[PBE] Pb2ZrTiO6 (Amm2), (010) surface, 12.0 Å film: electron affinity (EA) = 2.81 eV
[LDA] α-germanium, (111) face, 16.6 Å slab, dangling bonds saturated with H: electron affinity (EA) = 3.42 eV
[HSE06@PBE] monoclinic InGaO3 (C2/m), (100) surface, 12.7 Å film: electron affinity (EA) = 4.52 eV
[r²SCAN] beta-gallium mononitride, (110) face, thickness t = 8.0 Å: electron affinity (EA) = 4.21 eV; vs measured: GaN (P63mc): electron affinity = 4.1 eV (n-type)
[RPBE] LiAlO2 (P41212), (001) surface, 4.7 Å film: electron affinity (EA) = 2.34 eV
[PBEsol] zinc-blende cadmium monosulfide, (110) face, thickness t = 8.3 Å: electron affinity (EA) = 4.33 eV; vs measured: CdS (P63mc): electron affinity = 4.5 eV (approximate value)
[LDA] 3R-tungsten(IV) sulfide (R3m), two-dimensional crystal, 1L: electron affinity (EA) = 4.04 eV
[PBEsol] TaNbO5 (P21/m), (010) face, thickness t = 7.7 Å: electron affinity (EA) = 4.04 eV
[HSE06@PBE] monoclinic indium(II) selenide, two-dimensional crystal, 2 layers thick: electron affinity (EA) = 3.73 eV; vs measured: InSe (layered, R3m): electron affinity = 4.45 eV (few layers)
[LDA] potassium iodide (Fm-3m), (001) face, thickness t = 10.5 Å: electron affinity (EA) = 1.89 eV; vs measured: KI (Fm-3m): electron affinity = 1.1 eV
[PBEsol] r-boron nitride, two-dimensional crystal, 5 layers thick (remark: doubtful): electron affinity (EA) = 1.58 eV; vs measured: BN (cubic, F-43m): electron affinity = -0.3 eV
[RPBE+D3] Ga5PAs2Sb2 (Imm2), (100) surface, 8.3 Å film: electron affinity (EA) = 3.75 eV
[HSE06] tetradymite-type Sb2SeTe2 (R-3m), two-dimensional crystal, 1L: electron affinity (EA) = 4.14 eV
[vdW-DF-cx] ordered PbSe0.2Te0.8 (C2/m), (100) face, thickness t = 19.8 Å: electron affinity (EA) = 3.97 eV
[PBE] zinc-blende gallium(III) antimonide, (110) face, thickness t = 4.3 Å: electron affinity (EA) = 3.59 eV; vs measured: electron affinity = 4.06 eV (single crystal, (110) face, photoelectric threshold minus gap)
[PBE] MgGeBr6, iron-for-germanium substitution in a sheet, substitution level 1/4: electron affinity (EA) = 6.17 eV
[PBE0@PBE] AgLiS (Cmcm), (100) face, thickness t = 6.8 Å: electron affinity (EA) = 2.34 eV
[LDA] SnPtS4 (P2/m), sheet, 3 layers: electron affinity (EA) = 5.17 eV
[PBEsol] B4 magnesium monoxide, (11-20) face, thickness t = 6.6 Å: electron affinity (EA) = 2.56 eV; vs measured: MgO (Fm-3m): electron affinity = 0.85 eV
[PBEsol] Ca2SbCl (P3m1), (11-20) face, thickness t = 6.9 Å: electron affinity (EA) = 2.87 eV
[PW91] pyrite-type zinc disulfide, (001) face, thickness t = 12.0 Å: electron affinity (EA) = 3.71 eV
[PBE] wurtzite gallium monoarsenide (P63mc), (10-10) face, thickness t = 13.7 Å: electron affinity (EA) = 3.99 eV; vs measured: GaAs (cubic, F-43m): electron affinity = 4.07 eV
[HSE06+D3(BJ)-ATM] ordered Mg0.5Zn0.5Se, (11-20) slab, thickness ≈ 8 Å, indexed as {110} in the underlying cubic cell, O substituted for the outermost Se: electron affinity (EA) = 3.25 eV
[r²SCAN+D3(BJ)] rhombohedral diantimony triselenide, two-dimensional crystal, 3 layers thick: electron affinity (EA) = 4.87 eV; vs measured: Sb2Se3 (Pnma): electron affinity = 4.15 eV
[revPBE+D3(BJ)] PbGeO4 (Cmmm), (010) surface, 13.7 Å film: electron affinity (EA) = 7.16 eV
[PBE] SnGe2SeTe2 (P3m1), (11-20) surface, 6.2 Å film: electron affinity (EA) = 4.18 eV
[PBE+D3(BJ)] BiSbSTe2 (R3m), two-dimensional crystal, 2 layers thick (remark: doubtful): electron affinity (EA) = 4.56 eV
[LAK] ordered AlAs0.4Sb0.6 (I-4m2), (100) face, thickness t = 8.5 Å: electron affinity (EA) = 4.00 eV
[r²SCAN] beta-trigermanium tetranitride (P63/m), (0001) face, thickness t = 7.7 Å: electron affinity (EA) = 4.97 eV
[PBE] LiSi2N3, (110) slab, slab thickness of about 9 Å, indexed in the ordered cell, Li atoms nearest the surface replaced with Na: electron affinity (EA) = 1.19 eV
[r²SCAN] lithium calcium orthosilicate (I-42m), (100) face, thickness t = 10.0 Å: electron affinity (EA) = 2.69 eV
[HSE06@PBE] zinc-blende ZnS (F-43m), (110) face, thickness t = 17.1 Å: electron affinity (EA) = 3.34 eV; vs measured: electron affinity = 3.8 eV ((110) face, photoemission ionisation energy minus band gap)